## Al2NP (space group Cm)
PBEsol+D3 results
atomic volume: 15 Å^3/atom

## IrCo2 (space group Immm)
DFT (PBE) results
atomic volume: 12 Å^3/atom

## Ga4PAs3 (space group Pc)
DFT (PBEsol) results
atomic volume: 22 Å^3/atom

## Cd3Mg2Se4Te (space group Cm)
PET-OMat-S (machine-learned potential) results
atomic volume: 30 Å^3/atom

## CaHf2O5 (space group Cmcm), +1.5% biaxial strain in the (001) plane
r2SCAN meta-GGA results
atomic volume: 15 Å^3/atom

## Zn8S5Se3 (space group P3m1), +1% uniaxial strain along [1-100]
PET-OMat-S (machine-learned potential) results
atomic volume: 22 Å^3/atom

## Cd2SeTe (space group P-4m2)
WC results
atomic volume: 31 Å^3/atom

## WGe2 (space group I4/mmm)
MACE-MPA-0 (machine-learned potential) results
atomic volume: 15 Å^3/atom

## In5C3N (space group P63mc)
PET-OMat-S (machine-learned potential) results
atomic volume: 17 Å^3/atom

## PbSb2O6-type CaSb2O6
DFT (PBEsol) results
atomic volume: 13 Å^3/atom
observed: volume = 13.27 Å³/atom (294 K, diffraction)

## CsKSiF6 (space group F-43m), -0.75% uniaxial strain along [110]
DFT (PBEsol) results
atomic volume: 17 Å^3/atom

## GaB4P5 (space group Cm), +1.2% biaxial strain in the (001) plane
DFT (PBEsol) results
atomic volume: 13 Å^3/atom

## matlockite-type BiOCl, +1.5% uniaxial strain along [110]
PBE+D3(BJ) results
atomic volume: 19 Å^3/atom
observed: unstrained BiOCl (P4/nmm): volume = 18.59 Å³/atom (diffraction)

## PdAuSn4Sb4 (space group C222), +1.2% uniaxial strain along [010]
DFT (PBEsol) results
atomic volume: 25 Å^3/atom

## tetragonal HfO2
PET-OMat-S (machine-learned potential) results
atomic volume: 11 Å^3/atom
observed: HfO2 (P21/c): volume = 11.53 Å³/atom (diffraction)

## Ta2Co (space group I4/mcm), +2% biaxial strain in the (001) plane
SevenNet-l3i5 (machine-learned potential) results
atomic volume: 16 Å^3/atom
observed: unstrained Ta2Co (I4/mcm): volume = 15.49 Å³/atom (diffraction)

## SnSiO4 (space group Imm2)
DFT (PBE) results
atomic volume: 21 Å^3/atom

## Sn3SiO8 (space group R-3)
DFT (PBEsol) results
atomic volume: 10 Å^3/atom

## Bi2O2Se (space group I4/mmm), -1.6% biaxial strain in the (001) plane
MACE-MPA-0 (machine-learned potential) results
atomic volume: 19 Å^3/atom
observed: unstrained Bi2O2Se (I4/mmm): volume = 18.49 Å³/atom (diffraction)

## In3Ga3As4Sb2 (space group P3m1)
PET-OMat-S (machine-learned potential) results
atomic volume: 29 Å^3/atom

## AlBAs2 (space group P-6m2)
DFT-LDA results
atomic volume: 17 Å^3/atom

## CsCl-type CsAu (space group Pm-3m), +2.4% uniaxial strain along [001]
DFT (PBE) results
atomic volume: 42 Å^3/atom
observed: unstrained CsAu (Pm-3m): volume = 38.71 Å³/atom (diffraction)

## Hf2TaNbC4 (space group P4mm)
PET-OMAD-S (machine-learned potential) results
atomic volume: 12 Å^3/atom

## NbZrN2 (space group P4/mmm)
DFT (PBEsol) results
atomic volume: 11 Å^3/atom

## W2Mo2S3Se5 (space group P3m1)
GFN1-xTB (tight binding) results
atomic volume: 18 Å^3/atom

## AlSb (space group R-3m), at 4 GPa
DFT (PBEsol) results
atomic volume: 21 Å^3/atom
observed: AlSb (F-43m) at ambient pressure: volume = 28.86 Å³/atom (diffraction)

## Ge7Si9 (space group Pm)
DFT (PBEsol) results
atomic volume: 21 Å^3/atom

## WTiO4 (space group Cmmm), +3% biaxial strain in the (010) plane
CHGNet 0.3.0 (machine-learned potential) results
remark: doubtful: it relaxed to a cell whose proportions differ from the given one's by over 8%
atomic volume: 12 Å^3/atom

## Mg2PtZn (space group P4/mmm)
DFT (PBEsol) results
atomic volume: 16 Å^3/atom

## B2 MnPd
DFT (PBEsol) results
atomic volume: 14 Å^3/atom
observed: volume = 15.63 Å³/atom (diffraction)

## Co9Pd (space group Amm2)
PET-OMat-S (machine-learned potential) results
atomic volume: 11 Å^3/atom

## PtPdNi2 (space group P4mm)
PET-OMat-S (machine-learned potential) results
atomic volume: 13 Å^3/atom